Simulation summary

PBEsol predicts that WC-type niobium(III) nitride (remark: without LO-TO splitting) has a top zone-centre optical mode of 547 cm^-1. GFN1-xTB (tight binding) gives AgCuCl2 (space group R3m) (at 6 GPa) (remark: without LO-TO splitting) a top zone-centre optical mode of 322 cm^-1. PBE predicts that barium tellurate (space group F-43m) (remark: without LO-TO splitting) has a top zone-centre optical mode of 746 cm^-1. PBEsol gives ordered Mg₀.₅Cd₀.₅Te (space group R3m) (+0.75% biaxial strain in the (0001) plane) (remark: without LO-TO splitting) a top zone-centre optical mode of 247 cm^-1. PBEsol predicts that In3GaN3As (space group P3m1) (+2% biaxial strain in the (11-20) plane) (remark: without LO-TO splitting) has a top zone-centre optical mode of 528 cm^-1. MACE-MPA-0 (machine-learned potential) predicts that LuAuAl (space group F-43m) (remark: without LO-TO splitting) has a top zone-centre optical mode of 200 cm^-1. PBEsol gives sodium orthothioborate (space group C2/c) (+3% shear strain between [001] and [010]) (remark: without LO-TO splitting) a top zone-centre optical mode of 797 cm^-1. PBE gives Cs2Cd2Cl3I3 (space group P-4m2) (remark: without LO-TO splitting) a top zone-centre optical mode of 211 cm^-1. PBEsol gives cubic perovskite caesium magnesium fluoride (remark: without LO-TO splitting) a top zone-centre optical mode of 305 cm^-1. SevenNet-l3i5 (machine-learned potential) predicts that Ta₂GeC (space group P3m1) (remark: without LO-TO splitting) has a top zone-centre optical mode of 704 cm^-1. SevenNet-0 (machine-learned potential) gives ZrHf₅N₆ (space group C2/m) (remark: without LO-TO splitting) a top zone-centre optical mode of 478 cm^-1. PET-OMat-S (machine-learned potential) gives CdMnTe₂ (space group P3m1) (remark: not the ground state; without LO-TO splitting) a top zone-centre optical mode of 176 cm^-1. PBE predicts that In₂GaNAs₂ (space group P3m1) (remark: without LO-TO splitting) has a top zone-centre optical mode of 557 cm^-1. LDA gives a two-dimensional (2D) nanosheet of indium sesquitelluride (on the lattice of Sb2Te3) (remark: without LO-TO splitting) a top zone-centre optical mode of 154 cm^-1. PBEsol gives ordered Ge₀.₂₅Si₀.₇₅ (space group C2/m) (at 2 GPa) (remark: without LO-TO splitting) a top zone-centre optical mode of 512 cm^-1. Measurements on Ge0.25Si0.75 (diamond-type random alloy, Fd-3m) find a highest zone-centre phonon of 502 cm⁻¹ (film, 300 K, Raman scattering). PET-MAD-S 1.6 (machine-learned potential) predicts that ordered Ga₁.₅Al₀.₅NSb (space group Cm) (remark: without LO-TO splitting) has a top zone-centre optical mode of 648 cm^-1. WC predicts that B2 TiZn (space group Pm-3m) (+1.6% biaxial strain in the (001) plane, other dimensions held) (remark: without LO-TO splitting) has a top zone-centre optical mode of 237 cm^-1. PBE gives MoRu (space group P4/mmm) (on the lattice of MoCu) (remark: without LO-TO splitting) a top zone-centre optical mode of 235 cm^-1. PET-MAD-S 1.6 (machine-learned potential) predicts that Au₂SnS₃ (space group Imm2) (remark: without LO-TO splitting) has a top zone-centre optical mode of 334 cm^-1. LDA gives Ge3Si (space group P-4m2) (-2% biaxial strain in the (100) plane) (remark: without LO-TO splitting) a top zone-centre optical mode of 417 cm^-1. PBE+D3 predicts that Cd3SeTe2 (space group P3m1) (at 4.5 GPa) (remark: without LO-TO splitting) has a top zone-centre optical mode of 207 cm^-1. PET-OMat-S (machine-learned potential) gives InN (space group F-43m) (+1% uniaxial strain along [111]) (remark: without LO-TO splitting) a top zone-centre optical mode of 431 cm^-1. As measured, InN (F-43m) has a highest zone-centre phonon of 457 cm⁻¹ (film, Raman scattering). PBEsol predicts that magnesium metagermanate (space group R32) (on the lattice of MgSnO3) (remark: without LO-TO splitting) has a top zone-centre optical mode of 613 cm^-1. As measured, unstrained MgGeO3 (R-3) has a highest zone-centre phonon of 722 cm⁻¹ (powder, Raman and infrared spectroscopy). r2SCAN predicts that copper monoxide (space group P4₂/mmc) (remark: without LO-TO splitting) has a top zone-centre optical mode of 537 cm^-1. Experiment gives CuO (monoclinic tenorite, C2/c) a highest zone-centre phonon of 633.5 cm⁻¹ (powder, in situ Raman). Stillinger-Weber (force field) predicts that ordered Cd₀.₈Zn₀.₂Te (space group Imm2) (remark: without LO-TO splitting) has a top zone-centre optical mode of 257 cm^-1. r2SCAN+D3(BJ)-ATM gives InGa3Al2N6 (space group P-4m2) (remark: without LO-TO splitting) a top zone-centre optical mode of 798 cm^-1. PBEsol predicts that Ag2ClI (space group P3m1) (remark: without LO-TO splitting) has a top zone-centre optical mode of 187 cm^-1. PBEsol predicts that antifluorite sodium monoxide (+0.8% biaxial strain in the (110) plane) (remark: without LO-TO splitting) has a top zone-centre optical mode of 281 cm^-1. r2SCAN gives Sc₂AlN₃ (space group I4/mmm) (remark: without LO-TO splitting) a top zone-centre optical mode of 738 cm^-1. vdW-DF gives ordered Ga₀.₅Al₀.₅Sb (space group R3m) (remark: without LO-TO splitting) a top zone-centre optical mode of 299 cm^-1. PET-MAD-S 1.6 (machine-learned potential) gives ordered MgS₀.₆Se₀.₄ (space group R3m) (remark: without LO-TO splitting) a top zone-centre optical mode of 400 cm^-1. PET-OMat-S (machine-learned potential) gives SbGaPAs (space group Pmm2) (remark: without LO-TO splitting) a top zone-centre optical mode of 290 cm^-1.